Within HSE, Rb$_{8}$Ge$_{4}$Sb$_{4}$O$_{3}$S$_{13}$I$_{4}$ (space group P1) is found to have a calculated E$_{g}$ of 3.11 eV.
Within r2SCAN+U, AgNi2TeO6 (space group P1) is found to have a bulk modulus K of 154 GPa.
InZnCu$_{5}$Zr$_{3}$ (space group R3m) was studied in r²SCAN, where its volumetric mass density equals 8.04 g/cm3, its decomposition energy (negative if stable) equals 65 meV atom⁻¹, its cohesive energy (E$_{coh}$) equals 4.25 eV atom⁻¹ and its DOS at E$_{F}$ equals 0.61 per eV per atom.
AlGaBeO$_{4}$ (space group Pnma) (temperature: 300) was studied in r²SCAN, where its highest principal lattice thermal conductivity (LTC) at 300 K from an r2SCAN phonon BTE calculation equals 20.15 W/(m K), its directionally averaged lattice thermal conductivity κ$_{l}$ at 300 K for a monoisotopic composition (Peierls–Boltzmann equation, r2SCAN) equals 16.22 W/(m K), its r2SCAN BTE 4ph share of heat-carrying phonon scattering at T = 300 K equals 3.2 %, its thermal-conductivity-weighted median phonon mean free path at 300 K from r2SCAN BTE calculations equals 67.1 nm, its κ$_{lat}$ along the a axis at 300 K from the phonon Boltzmann equation in r2SCAN equals 10.64 W/(m K) and its lattice thermal conductivity along the b axis at 300 K (BTE, r2SCAN) equals 17.38 W/(m K).
Within an independent-particle absorption spectrum (r2SCAN, shifted to HSE06's gap), Ga$_{2}$GeTe (space group I$\bar{4}$2d) (gap: HSE06, wavelength: 1550, thickness: 500) is found to have a calculated energy of the absorption threshold above the fundamental gap of 0.10 eV, an index of refraction at 1550 nm of 3.64 and a birefringence at 1550 nm of 0.031.
SrNi2As4 (space group I4/mmm) was studied in r²SCAN, where its atomic volume equals 20.4 Å³/atom.
Within DD-r2SCANH with spin-orbit coupling, wurtzite ZnO (space group P63mc) is found to have a calculated E$_{g}$ of 3.32 eV. As measured, it has a band gap of 3.37 eV (powder, 10 K, photoluminescence).
Mo$_{3}$Ti$_{3}$Si$_{2}$ (space group R32) was studied in r²SCAN, where its shear modulus of elasticity equals 101 GPa and its Young's modulus of elasticity equals 258 GPa.
Re$_{2}$MoB (space group Cmcm) was studied in GGA-PBEsol, where its volumetric mass density equals 16.04 g/cm3, its decomposition energy (negative if stable) equals -1 meV atom⁻¹ and its DOS at E$_{F}$ equals 0.44 per eV per atom.
A (101)-oriented surface of ZnB2Se4 (space group I-4) was studied in r²SCAN (remark: may be polar), where its surface energy γ equals 0.48 J m⁻².
Cs2Co2PtTe6 (space group P21/c) was studied in r²SCAN, where its electronic contribution to the dielectric constant from r2SCAN equals 12.96.
Mo$_{3}$Ta (space group Imma) (spin-orbit: if heavy) was studied in the Boltzmann equation for a metal (r2SCAN, scaled by Ziman's formula, with PBEsol's spin-orbit correction), where its phonon-limited electrical resistivity at 77 K from the Ziman formula equals 0.64 uOhm cm.
PdMnTe (space group Pnma) was studied in r²SCAN, where its largest atomic magnetic moment equals 4.23 μ_B, its volume magnetization μ$_{0M}$ equals 0.00 T, its abs((N_↑ − N_↓)/(N_↑ + N_↓)) at E$_{F}$ equals 0.00 % and its FM stabilisation energy against the most favourable competing order equals -94.4 meV per magnetic atom.
Within r2SCAN, from the optical spectrum, K$_{2}$Cs$_{2}$O (space group Cmcm) (wavelength: 633, thickness: 10) is found to have a free-carrier plasma energy of 1.26 eV.
Within HSE, Pt$_{2}$La$_{2}$O$_{7}$ (space group Fd$\bar{3}$m) is found to have a calculated smallest direct gap of 2.92 eV.
the Al$_{19}$Ga$_{5}$Fe$_{7}$(11$\bar{2}$0) surface (space group R3) (non-spin-polarized) was studied in r²SCAN (remark: may be polar), where its surface energy γ equals 1.66 J m⁻².